First-principles data

Calculations on K2Au2GeSe4 in Fddd (on the lattice of K2Ag2GeSe4) with DFT-PBE (remark: without LO-TO splitting) yield a top zone-centre optical mode of 267 cm⁻¹.

Calculations on W2Re2SeTe7 in Pm with DFT (LDA) (remark: doubtful: it includes the strain energy of another functional's geometry) yield an E_form of -0.09 eV atom⁻¹.

Calculations on TaNbO5 in Cm (-2.25% biaxial strain in the (001) plane) with DFT-PBE yield an atomic volume of 18.1 Å³/atom.

Calculations on PtNi3 in C2/m (+2% uniaxial strain along [010], other dimensions held) with DFT-PBE yield a net spin moment of 0.57 μ_B/atom. Experimentally, unstrained Ni0.75Pt0.25 (alloy) has a saturation moment per atom of 0.44 μB.

With PBE0@PBE, we obtain for SnO2 in C2/c a calculated E_gap of 3.48 eV. In the lab, SnO2 (P42/mnm) shows a band gap of 3.64 eV.

With BLYP, we obtain for Pb2ZrTiO6 in Pmm2 (remark: doubtful: it relaxed to a cell whose proportions differ from the given one's by over 8%; without LO-TO splitting) a top zone-centre optical mode of 750 cm⁻¹.

Calculations on Al2NP in R3m (-1.5% biaxial strain in the (0001) plane) with DFT-PBEsol (remark: without LO-TO splitting) yield a top zone-centre optical mode of 646 cm⁻¹.

Calculations on WSSe in P63mc (on the lattice of ReSSe) with PBE+D3(BJ) yield a calculated E_gap of 0.88 eV. As measured, WSSe (P3m1) has an optical gap of 1.89 eV (film, 1 layer, 4 K, reflectance contrast and photoluminescence).

With HSE06@PBE, we obtain for Sb2O3 in P-3m1 a calculated smallest valence-to-conduction band gap at the same k-point of 1.562 eV. When Sb2O3 (Pccn) is measured, the band gap is 3.32 eV (powder, UV-Vis diffuse reflectance).

With DFT (r2SCAN), we obtain for HfTaAlC in P-6m2 a ρ of 10.86 g/cm³ and an average nearest-neighbor distance of 2.386 Å.

Calculations on Hf2AlB2 in Cmmm with AM05 yield a calculated E_gap of 0.00 eV.

With DFT-PBEsol, we obtain for PdNi2 in Immm (+2% biaxial strain in the (010) plane, other dimensions held) an average nearest-neighbor distance of 2.538 Å, a shortest bond length from Pd to its first coordination sphere of 2.586 Å and a longest Pd bond length in the first coordination shell of 2.657 Å.

Calculations on CrHf4NbN6 in P-3m1 with HSEsol yield a net spin moment of 0.19 μ_B/atom.

With DFT-PBEsol, we obtain for La2NCl3 in Ibam (+1% biaxial strain in the (001) plane, other dimensions held) an elastic strain energy of 1.372 meV atom⁻¹ and a direction-averaged in-plane stress σip (positive for tension) of 1.033 GPa.

With TPSS, we obtain for Cd2Sn2GeO8 in C2/m an atomic volume of 14.1 Å³/atom.

With DFT-PBE, we obtain for CoNiTe2 in P-3m1 (+2% uniaxial strain along [0001], other dimensions held) an average nearest-neighbor distance of 2.646 Å, a shortest bond length from Co to its first coordination sphere of 2.630 Å and a longest Co bond length in the first coordination shell of 2.697 Å.